DFT results

[r²SCAN] cubic TmNi4Au (space group F-43m): volume = 13.5 Å³/atom
[r²SCAN] hexagonal Ta4NbS8 (space group P6_3/mmc): volume = 18.7 Å³/atom
[r²SCAN] monoclinic Ni2RhCu (space group Cm): volume = 11.7 Å³/atom
[r²SCAN] Bi3CmO6 (space group R3): volume = 16.2 Å³/atom
[r²SCAN] Ba2PdPt4Ga3 (space group P-4m2): volume = 20.9 Å³/atom
[r²SCAN] hexagonal GdPtSn (space group P-62m): volume = 22.0 Å³/atom
[r²SCAN+rVV10] orthorhombic C6H6NO5P (space group Fdd2): volume = 9.5 Å³/atom; vs experiment: volume 9.93 Å³/atom (295 K, diffraction)
[r²SCAN+U] monoclinic SrFeO2Cl (space group C2/m): volume = 18.0 Å³/atom